Formula & Symmetry & Case & Theory & Remark & Result & expt. \\
\hline
ZnMnMgN3 & Cc, monoclinic & (100) in-plane biaxial strain of +2.4% & PBEsol & - & net magnetic moment 0.33 μB/atom & - \\
TaBiPb2O6 & Amm2, orthorhombic & - & PBEsol & - & mean electron effective mass 0.52 m_e & - \\
WSnO5 & Pm, monoclinic & (001) in-plane biaxial strain of +0.5% & PBE & doubtful: the gap is so narrow that the bands may be inverted & mean electron effective mass 0.46 m_e & - \\
NiCoSi4 & R-3m, rhombohedral & uniaxial [11-20] strain of +1.5% & optB88-vdW & - & density of states at the Fermi level 0.203 states/eV per atom & - \\
Cd3BeO4 & Cm, monoclinic & - & PBE & doubtful: the gap is so narrow that the bands may be inverted & mean electron effective mass 0.11 m_e & - \\
ordered Hf0.5Zr0.5SnSe4 & - & sheet, uniaxially strained in-plane by +2.4%, normal to a shortest lattice vector & MACE-MPA-0 (machine-learned potential) & without LO-TO splitting & highest zone-center phonon frequency 198 cm-1 & - \\
rutile titanium dioxide & P42/mnm, tetragonal & - & MACE-MPA-0 (machine-learned potential) & - & shear modulus (Hill average) 103.6 GPa; Young's modulus (Hill average) 264.8 GPa; elastic constant C11 248.0 GPa; elastic constant C12 166.8 GPa; elastic constant C13 139.0 GPa; elastic constant C33 436.9 GPa & shear modulus 108.1 GPa (rutile, isotropic polycrystalline average), Young's modulus 283 GPa (rutile, ceramic), C11 267.4 GPa (rutile, single crystal), C12 176 GPa (rutile, single crystal, 293 K), C13 149 GPa (rutile, single crystal, 293 K), C33 484 GPa (rutile, single crystal, 293 K) \\
ordered PdNiSi0.5Ge1.5 & Pm, monoclinic & (001) in-plane biaxial strain of +3% & PBEsol & - & density of states within about 0.2 eV of the Fermi level 0.277 states/eV per atom; energy relative to the unstrained cell 15.22 meV/atom; mean in-plane stress, positive in tension 5.469 GPa & - \\
CsCl-type RbBr & Pm-3m & - & rSCAN & - & volume 35.0 Å³/atom & RbBr (Fm-3m): volume 40.65 Å³/atom (diffraction) \\
MgGe2O5 & P-1, triclinic & - & HSE06@PBE & - & calculated smallest direct gap 4.646 eV & - \\
Al2YLaO6 & I-42m, tetragonal & - & LDA & doubtful: it includes the strain energy of another functional's geometry & formation energy -3.64 eV/atom & - \\
Sn4P3 & R-3m & - & rev-vdW-DF2 & - & formation energy -0.08 eV/atom & - \\
NiAs-type platinum monobismuthide & - & pressurized to 1.5 GPa & rev-vdW-DF2 & - & calculated band gap 0.00 eV & PtBi (B8_1, P63/mmc) at ambient pressure: band gap 0 eV (a metal, no gap) \\
MnCdSe2 & Cm, monoclinic & (010) in-plane biaxial strain of -0.8% & PBEsol & - & longest distance from Se to its first shell of neighbours 2.629 Å; strain normal to the (010) plane 0.928 % & - \\
MnLiAs & P4/nmm, tetragonal & uniaxial [110] strain of +1% & PBEsol & - & net magnetic moment 0.52 μB/atom & - \\
ordered Cd0.25Zn0.75O & Amm2, orthorhombic & (001) in-plane biaxial strain of -1% & PBE & - & energy relative to the unstrained cell 0.671 meV/atom; mean in-plane stress, positive in tension -0.849 GPa & - \\
ordered Si0.5Ge0.5 & I-4m2, tetragonal & under biaxial strain of -2.4% in the (001) plane, other dimensions fixed & PBEsol & - & lowest optical phonon at the zone centre (negative if imaginary) 68.71 cm⁻¹ & - \\
Ni5AuSn2 & Amm2 & - & PET-OMat-S (machine-learned potential) & - & bulk modulus 155 GPa & - \\
CrPS4 (chromium thiophosphate) & - & sheet & r2SCAN+rVV10 & - & net magnetic moment 0.50 μB/atom & - \\
CeBaO2F2 & R3m, rhombohedral & (10-10) in-plane biaxial strain of -0.5% & PBE & doubtful & hole mass (harmonic mean over directions) 9.033 m_e & - \\
wurtzite CdSe & P63mc & +3% uniaxial strain along [0001], other dimensions held & PBE+D3 & - & energy relative to the unstrained cell 5.372 meV/atom; uniaxial stress, positive in tension 2.241 GPa & - \\
InSbSeTe2 & - & sheet & PBEsol & doubtful & ionization energy 4.83 eV & - \\
Al2BiLaO6 & P-3m1, trigonal & - & mBJ & - & calculated band gap 3.45 eV & - \\
WMoO6 & P21 & +0.75% uniaxial strain along [100] & r2SCAN & - & uniaxial stress, positive in tension 0.517 GPa & - \\